{"formula": "Li2MgSb", "sg": "No. 123", "case": "at the lattice parameters of Li2MgBi", "xc": "DFT-PBE", "calculated energy gap [eV]": 0.00}
{"formula": "ScTaNb2Mn2", "sg": "Imm2", "case": "-2% biaxial strain in the (001) plane", "xc": "DFT-PBEsol", "electronic DOS in a window of about ±0.2 eV centered on the Fermi energy [states/eV per atom]": 0.695, "strain energy per atom [meV atom⁻¹]": 8.300, "average in-plane stress (σ_xx + σ_yy)/2 (tensile > 0) [GPa]": -4.130}
{"formula": "GaAlP2", "sg": "No. 156", "case": "at the lattice parameters of GaAlAs2", "xc": "PET-MAD-S 1.6 (machine-learned potential)", "remark": "without LO-TO splitting", "highest-frequency Γ mode without LO–TO splitting [cm^-1]": 379}
{"formula": "HfSnGe4Si2O16", "sg": "No. 8", "xc": "DFT-r2SCAN", "length of lattice vector a [Å]": 8.889, "unit cell dimension b [Å]": 5.819, "c-axis lattice parameter [Å]": 9.963, "mass density [g/cm3]": 6.450, "mean nearest-neighbour distance [Å]": 1.862, "∠(a, c) of the conventional cell [degrees]": 116.0}
{"formula": "Sn2Si4C5Ge", "sg": "No. 156", "case": "(10-10) in-plane biaxial strain of +3.6%", "xc": "PBEsol+D3(BJ)", "electronic DOS in a window of about ±0.4 eV centered on the Fermi energy [states/eV per atom]": 0.148}
{"formula": "MgAgNiF6", "sg": "No. 163", "xc": "PBE+U", "maximum site-projected spin moment [μ_B]": 1.840}
{"formula": "cubic ZnTe", "case": "(001) in-plane biaxial strain of -1.2%", "xc": "Stillinger-Weber (force field)", "atomic volume [Å3/atom]": 28.1, "lab value": "unstrained ZnTe (F-43m): volume = 28.08 Å³/atom (diffraction)"}
{"formula": "B2 NiAl", "xc": "SCAN", "atomic volume [Å3/atom]": 11.6, "lab value": "volume = 11.96 Å³/atom (diffraction)"}
{"formula": "Nb2AuCuSi4", "sg": "P-4m2", "xc": "DFT-PBEsol", "mass density [g/cm3]": 7.957, "mean nearest-neighbour distance [Å]": 2.572, "length of lattice vector a [Å]": 3.609, "c-axis lattice parameter [Å]": 8.949, "mean distance d_avg of the 12 nearest atoms from the Nb site [Å]": 2.805}
{"formula": "V4Si3Ge", "sg": "Pmmm", "xc": "PET-OMAD-S (machine-learned potential)", "bulk modulus B_0 [GPa]": 166}
{"formula": "Si5Ge2Sn3", "sg": "No. 160", "xc": "DFT-PBEsol", "length of lattice vector a [Å]": 4.080, "c-axis lattice parameter [Å]": 50.74, "mass density [g/cm3]": 4.371, "mean nearest-neighbour distance [Å]": 2.460, "shortest Ge nearest-neighbour distance [Å]": 2.459, "longest Ge–neighbour distance in the first coordination sphere [Å]": 2.648}
{"formula": "PbHg2Zn2S5", "sg": "No. 44", "xc": "DFT-PBE", "formation energy [eV/atom]": -0.41}
{"formula": "VMo2IrO8", "sg": "No. 44", "case": "pressure: 10 GPa", "xc": "DFT-PBEsol", "electronic DOS in a window of about ±0.4 eV centered on the Fermi energy [states/eV per atom]": 0.336}
{"formula": "CuAu-ordered GaAlN2", "sg": "No. 115", "xc": "PBE+D3(BJ)", "average electron effective mass [m_e]": 0.25}
{"formula": "Pb2ZrRuO6", "sg": "No. 225", "xc": "WC", "electronic DOS in a window of about ±0.2 eV centered on the Fermi energy [states/eV per atom]": 0.297, "electron spin polarization in an energy window around E_F [%]": -85.16, "maximum site-projected spin moment [μ_B]": 1.328}
{"formula": "SnSi2O6", "sg": "C222", "case": "+1% uniaxial strain along [010]", "xc": "PET-OMat-S (machine-learned potential)", "atomic volume [Å3/atom]": 16.6}
{"formula": "PdInSn2", "sg": "No. 164", "case": "(10-10) in-plane biaxial strain of -1.2%", "xc": "DFT-PBEsol", "electronic DOS in a window of about ±0.2 eV centered on the Fermi energy [states/eV per atom]": 0.395, "mean Fermi speed [10⁵ m/s]": 7.452, "strain energy per atom [meV atom⁻¹]": 1.663, "average in-plane stress (σ_xx + σ_yy)/2 (tensile > 0) [GPa]": -0.992}
{"formula": "SrCaMg4Sb4", "sg": "No. 10", "xc": "PET-OMat-S (machine-learned potential)", "lowest optical-branch frequency at the BZ center (negative for an imaginary mode) [cm^-1]": 60.55}
{"formula": "GeSi5", "sg": "No. 157", "case": "at the lattice parameters of SnSi5", "xc": "HSE03", "calculated lowest direct band-gap energy E_dir [eV]": 1.034}
{"formula": "CsCl-type ZrRu", "xc": "RPBE", "atomic volume [Å3/atom]": 17.7, "lab value": "volume = 17.21 Å³/atom (diffraction)"}
{"formula": "V3Co3AsP", "sg": "C2", "xc": "DFT-PBE", "length of lattice vector a [Å]": 12.49, "unit cell dimension b [Å]": 4.921, "c-axis lattice parameter [Å]": 8.942, "∠(a, c) of the conventional cell [degrees]": 134.2}
{"formula": "Ge5Si", "sg": "I-4m2", "xc": "GFN1-xTB (tight binding)", "atomic volume [Å3/atom]": 23.9}
{"formula": "CsAg3O2", "sg": "No. 164", "xc": "DFT-HSE06", "calculated energy gap [eV]": 2.54}
{"formula": "CoFe", "sg": "No. 187", "xc": "DFT-PBEsol", "length of lattice vector a [Å]": 2.422, "c-axis lattice parameter [Å]": 3.864, "mass density [g/cm3]": 9.710, "mean nearest-neighbour distance [Å]": 2.385, "lab value": "CoFe (wairauite, Pm-3m): density = 8.2 g/cm³"}